First-principles data

Crystal, Space group, System, measured, Method, Result
HfRuVSi2, I-4m2, -, -, PBEsol+SOC, theoretical E_g 0.0 eV
TiHfAu, P3̄m1, keeping the TiNbAu lattice, -, PBEsol, product of resistivity and electron mean free path along the c direction 10.00 10⁻¹⁶ Ω m²
B11 TiCu, -, "(100) biaxial strain, ε = +1.2%", -, HSE06, theoretical E_g 0.0 eV
carborundum (SiC), C2/m, uniaxial [100] strain of -3.6%, "unstrained SiC (27-layer polytype, R3m): volume 10.34 Å³/atom (diffraction)", GFN1-xTB (tight binding), volume 11 A^3/atom